Crystal  Space group  System  lab value  Theory  Remark  Calculated energy band gap [eV]
MgHgBeS3 (magnesium mercury beryllium sulfide)  Imm2, no. 44  (001) plane strained biaxially by -1.5%  -  DFT-PBEsol  -  1.5
Ti2PtNiSi2 (titanium platinum nickel silicide)  Pmn2_1, no. 31  keeping the Ti2PtPdSi2 lattice  -  DFT-PBEsol  -  0.0
Ag2InSnSb2 (silver indium tin antimonide)  R3m, no. 160  -0.75% axial strain in the [0001] direction  -  DFT-PBEsol  -  0.0
CdZnRbBO3Cl2  R3, no. 146  -  -  evGW@r2SCAN  -  6.5
K2PdO2 (potassium palladium oxide)  Cmc2_1, no. 36  -  -  DFT-HSE06  -  3.3
K2NaBi  P63/mmc  -3% biaxial strain in the (0001) plane  -  r2SCANh  -  0.7
BaS3 (barium sulfide)  Aea2, no. 41  -  BaS3 (P-421m): band gap 2.6 eV (film, 295 K, optical transmission)  DFT-PBEsol  -  1.0
Pb2MnO3  Immm  -  -  HSEsol  not the ground state  0.0